First-principles data

formula  symmetry  case  observed  method  remark  result
N5Nb3V2  Amm2, No. 38  under biaxial strain of +2% in the (100) plane  -  LAK  -  density of states within about 0.2 eV of the Fermi level 0.103 states/eV per atom
MnPS3 (manganese thiophosphate)  C2/m, No. 12  -  a = 6.05, b = 10.52, c = 6.8 Å (monoclinic layered, powder, 300 K, diffraction, on the paper's own axes)  rev-vdW-DF2  -  density 3.253 g/cm³; mean distance to the nearest neighbour 2.138 Å; lattice constant a 6.633 Å; lattice constant b 9.584 Å; lattice constant c 6.212 Å; β of the conventional cell 109.7 °
ordered In0.5Ga0.5S0.5Te0.5  Fmmm, No. 69  -  -  SevenNet-0 (machine-learned potential)  -  lowest optical phonon at the zone centre (negative if imaginary) -75.44 cm⁻¹
ordered Sr0.5Ca0.5ZrO3  Cmmm, No. 65  -  -  rigid-ion Morse (force field)  without LO-TO splitting  highest zone-center phonon frequency 880 cm-1
SSb2Te2  R3m, No. 160  pressurized to 3 GPa  -  PET-OMat-S+D3(BJ) (machine-learned potential)  -  volume 27.1 Å³/atom
O6TeW  R-3, No. 148  under biaxial strain of +1% in the (0001) plane  -  DFT (PBE)  -  calculated smallest direct gap 2.049 eV
AuLiSnZn  F-43m, No. 216  -  -  optB86b-vdW  -  volume 17.7 Å³/atom
2H-carborundum  P63mc, No. 186  under biaxial strain of +1% in the (0001) plane  unstrained SiC (P63mc): volume = 10.34 Å³/atom (diffraction)  GFN1-xTB (tight binding)  -  volume 11.5 Å³/atom
Pd2TeSe3  P21  +2.4% biaxial strain in the (010) plane  -  DFT (PBEsol)  -  lattice constant a 6.407 Å; lattice constant b 6.100 Å; lattice constant c 6.418 Å; density 7.644 g/cm³; mean distance to the nearest neighbour 2.537 Å; shortest distance from Se to its first shell of neighbours 2.473 Å
CaAgAs  P63/mmc  -  -  MACE-MPA-0 (machine-learned potential)  without LO-TO splitting  highest zone-center phonon frequency 201 cm-1
In4P3Cl3  P-1  -  -  optB88-vdW  -  lowest optical phonon at the zone centre (negative if imaginary) 26.08 cm⁻¹
ordered Ti0.5Hf0.5C  P63mc, No. 186  -  -  DFT (PBE)  -  volume 14.2 Å³/atom